DFT results

According to hybrid DFT (HSE06), S2Se3Te2Zn7 (R3m) has a calculated band gap of 1.28 eV. At the optB86b-vdW level, Bi2GeSe4 (R-3m) (at 1.5 GPa) shows a volume of 26.1 Å³/atom. At the DFT (PBEsol) level, CuNiPdSn (I-4m2) shows a bulk modulus of 170 GPa. According to SG4, Cl6CsInK2 (R3) (under biaxial strain of +2% in the (0001) plane) has a mean electronic relative permittivity of 2.481, a long-wavelength refractive index (mean over directions) of 1.575 and a birefringence (extraordinary less ordinary index) of -0.010. At the DD-PBE0 level, ILaNa2O6 (R-3) (under biaxial strain of +1% in the (11-20) plane) shows a calculated smallest direct gap of 5.871 eV. According to DFT-LDA, CaAgZnSi2 (I-4m2) (+1.5% biaxial strain in the (001) plane) has a lowest optical phonon at the zone centre (negative if imaginary) of 68.11 cm⁻¹. At the DFT (r2SCAN) level, ordered Sc0.6Al0.4N (R-3m) shows a volume of 10.1 Å³/atom. According to hybrid DFT (HSE06), B3Mo2 (Imm2) (remark: without LO-TO splitting) has a highest zone-center phonon of 824 cm-1. According to DFT-LDA, ordered Ge0.5Si1.5C3 (Cm) has a density of states within about 0.2 eV of the Fermi level of 0.164 states/eV per atom. According to hybrid DFT (HSE06), CdSnO3 (cadmium metastannate) (P2_1/m) has a calculated smallest direct gap of 2.440 eV. Experiment gives CdSnO3 (Pnma) a band gap of 3.0 eV (powder). At the r2SCAN+D3(BJ)-ATM level, CdGa4P4Se (R3m) ([1-100]–[11-20] shear strain: +1.8%) shows an energy relative to the unstrained cell of 1.101 meV/atom and a shear stress of 0.915 GPa. At the mBJ level, TiSiC2 (P-4m2) (at 3 GPa) shows a calculated band gap of 1.09 eV. According to DFT (r2SCAN), AsCdHgI3Zn (Pm) has a hole mass (harmonic mean over directions) of 0.399 m_e, a highest zone-centre vibration of the computed cell of 250.5 cm⁻¹ and an energy of mixing from Cd2HgAsI3 and Zn2HgAsI3 in the Pm structure of -1.106 meV/atom. According to DFT (r2SCAN), GaMnV (I4mm) (remark: without LO-TO splitting) has a highest zone-center phonon of 357 cm-1. According to GW (G0W0 from PBE), LaSeCl (F-43m) (remark: doubtful: the result may have an error that comes from the set-up or the analysis) has a median energy of the optical transitions of 8.329 eV. At the HISS level, AsBaCoO6 (P312) shows a magnetic moment of 0.22 μB/atom.